Calculated properties

DFT (r2SCAN) run on LaMgAl₁₁O₁₉ (P6₃mc) (remark: without LO-TO splitting) finished: maximum zone-center phonon frequency (no LO-TO splitting) = 888 1/cm
DFT (r2SCAN) run on G-La₂Si₂O₇ (remark: without LO-TO splitting) finished: maximum zone-center phonon frequency (no LO-TO splitting) = 1090 1/cm
r²SCAN+U run on CoMnV₄O₁₂ (P1) (remark: without LO-TO splitting) finished: maximum zone-center phonon frequency (no LO-TO splitting) = 957 1/cm
DFT (r2SCAN) run on BaBiSbO6 (P-31c) (remark: without LO-TO splitting) finished: maximum zone-center phonon frequency (no LO-TO splitting) = 640 1/cm
DFT (r2SCAN) run on CaPtIrO₆ (P3̄1c) (remark: without LO-TO splitting) finished: maximum zone-center phonon frequency (no LO-TO splitting) = 687 1/cm
r²SCAN+U run on CoAl₂O₄ (Fd3̄m) (remark: without LO-TO splitting) finished: maximum zone-center phonon frequency (no LO-TO splitting) = 785 1/cm [experiment: highest zone-centre phonon = 751 cm⁻¹ (powder, Raman)]
DFT (r2SCAN) run on SrBiO(AsO₄) (P1̄) (remark: without LO-TO splitting) finished: maximum zone-center phonon frequency (no LO-TO splitting) = 848 1/cm
r²SCAN+rVV10 run on Ca2PbAlF9 (P-1) (remark: without LO-TO splitting) finished: maximum zone-center phonon frequency (no LO-TO splitting) = 665 1/cm